Sc2In2AlN5 [R3m, #160] (+1.2% biaxial strain in the (0001) plane) was studied in PET-OMat-S (machine-learned potential), where its strain energy equals 4.455 meV atom⁻¹ and its average in-plane stress (tensile positive) equals 5.023 GPa.
Within DFT (r2SCAN), VMoSe3Te [P3m1, #156] (on the lattice of WMoSe3Te) is found to have an electronic DOS in a window of about ±0.2 eV centered on the Fermi energy of 0.195 states/eV per atom, an electron spin polarization in an energy window around EF of 8.84 % and a highest spin moment of any atom of 1.172 μB.
Within r2SCAN+rVV10, MgGe2SiO5 [P3m1, #156] (at 0.5 GPa) (remark: doubtful: the gap is so narrow that the bands may be crossed or inverted) is found to have a theoretical band gap of 0.13 eV.
A two-dimensional (2D) nanosheet of tungsten telluride was studied in DFT (r2SCAN), where its workfunction equals 4.51 eV.
Within DFT-PBE, BaPbSn2O6 [Pmm2] (at 4 GPa) is found to have a length of lattice vector a of 4.134 Å, a lattice parameter b of 8.246 Å, a unit cell dimension c of 4.134 Å, a crystallographic density Dx of 7.989 g/cm^3, an average nearest-neighbor distance ⟨dNN⟩ of 2.190 Å and a distance from tin to the closest atom in its first coordination shell of 2.040 Å.
Within DFT-PBEsol, K2MoAgBr6 [Fm-3m, #225] is found to have a ΔEf of -1.04 eV/atom.
HfZr2TiO8 [P-4m2] was studied in DFT (r2SCAN), where its ΔEf equals -3.56 eV/atom.
Within r2SCAN+D3(BJ), Ga2TeSe [P3m1, #156] (at 6 GPa) is found to have a theoretical lowest direct bandgap of 0.877 eV. Experiment gives GaTe0.5Se0.5 (alloy, monoclinic, C2/m) a band gap of 1.8 eV (nanostructure, photoluminescence).